DFT results

Crystal; Space group; Case; Method; Remark; Result; measured
Ga2ZnBa8(110) surface; C2/m; 11.0 Å film; HSE06; -; computed band gap 0.0 eV; -
ZnPt2RhO6; Cmmm; N_O (4-fold site), 1 in 18; r2SCAN; -; "density of states within about 0.4 eV of the Fermi level 0.194 states/eV per atom; spin polarisation near the Fermi level -47.17 %; net spin moment of the cell 2.4 μB; largest spin moment on one atom 0.574 μB"; -
GaAl3Ca4As4O4; Cm; -; MACE-MPA-0+D3(BJ) (machine-learned potential); -; "shear modulus (Hill average) 39.48 GPa; Young's modulus (Hill average) 100.8 GPa; highest zone-centre vibration of the computed cell 720.6 cm⁻¹; energy of mixing from CaAlAsO and CaGaAsO in the P63mc structure 3.113 meV/atom; Poisson's ratio (Hill average) 0.277; longitudinal speed of sound in a polycrystal 5.776 km/s"; -
HgBaKSb; F-43m; -; r²SCAN+rVV10; -; computed smallest direct gap 1.448 eV; -
BiSn2In9; P4/mmm; neutral v_In (site 4 of 4), 24-atom cell; PBEsol; -; density of states within about 0.4 eV of the Fermi level 0.516 states/eV per atom; -
Zr2Ti3Si4; P21/c; -; PBEsol; -; volume 16 Å³ per atom; -
K4MnCl6; Im-3m; -; DD-r²SCANH; -; "computed widest gap near the Fermi level 7.070 eV; computed gap between filled and empty levels 7.070 eV; largest spin moment on one atom 4.688 μB"; -
AlAu2Ca; Cmcm; -; PBEsol; -; volume 20 Å³ per atom; -
Ni2La2O5(101) surface; P42/m; 8.3 Å film; r2SCAN; doubtful: the cell isn't fully relaxed; electron affinity 3.5 eV; -
AuPtTi(110) surface; I4mm; 11.8 Å film; HISS+SOC; doubtful: it includes the strain energy of another functional's geometry; surface energy 1.7 J/m²; -
Zn2PtTa; P4mm; Mn_Ta, 1 in 8; PBEsol; -; substitution energy 0.6 eV; -
Nb3B4; Immm; -; HSE06; -; computed band gap 0.0 eV; band gap 0 eV (metallic, no gap)
ZrHgS2; R-3m; (11-20) surface, 3.6 Å film; HSE06; -; ionization energy 6.1 eV; -
Ba3Na3AsSb2(10-10) surface; P-62m; 14.4 Å film; HSE06; -; ionization energy 3.1 eV; -
Ti3Zr2N5; Immm; neutral v_Ti (site 1 of 2), 50-atom cell; r2SCAN; -; density of states within about 0.4 eV of the Fermi level 0.378 states/eV per atom; -
Zn2GeTe4; I-42m; (101) surface, 16.0 Å film; HSE06; -; computed band gap 1.6 eV; -
Cd3InAlO6; R3m; neutral H interstitial, 33-atom cell, from the pure elements; HSE06; doubtful: it includes the strain energy of another functional's geometry; formation energy 0.0 eV; -
AlCoY2; P4/mmm; -; WC; -; "density of states within about 0.2 eV of the Fermi level 0.522 states/eV per atom; mean Fermi velocity 3.828 10⁵ m/s; spin polarisation near the Fermi level 10.52 %; largest spin moment on one atom 0.960 μB"; -
Ga2SSeTe; Cm; Cl_S, 1 in 6; PBEsol; -; "computed widest gap near the Fermi level 0.449 eV; computed gap between filled and empty levels 0.000 eV"; -
Ta2GaC MAX phase; P63/mmc; Zn substituting for Ta, 1 in 16; WC; -; density of states within about 0.4 eV of the Fermi level 0.326 states/eV per atom; -
MgAg2Cu; I-4m2; (100) surface, 3.9 Å film; r²SCAN+rVV10; -; density of states within about 0.2 eV of the Fermi level 0.372 states/eV per atom; -
SnPdAg4; C2; -; PET-MAD-S 1.6 (machine-learned potential); -; "transverse speed of sound in a polycrystal 1.580 km/s; elastic Debye temperature 203.7 K"; -
TaScN2(11-20) surface; P63/mmc; 6.1 Å film; PBEsol; -; work function 3.0 eV; -
ZrLi2K2Te4; C222; -; HSE06; -; "computed widest gap near the Fermi level 2.289 eV; computed gap between filled and empty levels 2.289 eV"; -
Sc2NiGa; P4/mmm; (110) surface, 4.5 Å film; HSE06; doubtful: it includes the strain energy of another functional's geometry; surface energy 1.4 J/m²; -
GaS; C2/m; isolated sheet, 2 layers; HSE06+D3(BJ); -; ionization energy 6.3 eV; GaS (P63/mmc): ionisation energy 6.5 eV (ultraviolet photoemission in ultrahigh vacuum)
Al7P2As5; Cm; neutral v_As (site 4 of 5), 42-atom cell; LDA; doubtful; "net spin moment of the cell 0.495 μB; largest spin moment on one atom 0.028 μB"; -
Ta2WMn; P4/mmm; (110) surface, 11.0 Å film; MACE-MPA-0 (machine-learned potential); -; surface energy 2.7 J/m²; -
Ni2Ti4P3; Amm2; neutral v_Ti (site 3 of 3), 36-atom cell, from the pure elements; r2SCAN; -; formation energy 2.8 eV; -
CsSrN9; C2/c; neutral Ar interstitial, 44-atom cell; HSEsol; -; "computed widest gap near the Fermi level 5.068 eV; computed gap between filled and empty levels 5.068 eV"; -
Sb2AsS2; C2/m; Si_As, 1 in 6; LDA; -; substitution energy 0.9 eV; -
Co5Ti3B2; P4/mbm; neutral Co_B, 40-atom cell; HISS; -; density of states within about 0.4 eV of the Fermi level 0.234 states/eV per atom; -